Computed values

Crystal, Symmetry, Case, Method, Result, measured
Ca2SiO4, P-3m1, (11-20) surface, r²SCAN, specific surface energy 1.1 J/m^2, -
hexagonal samarium phosphate, No. 180, -, r²SCAN+rVV10, K_0 110 GPa, SmPO4 (P21/c): bulk modulus 127 GPa (polycrystal)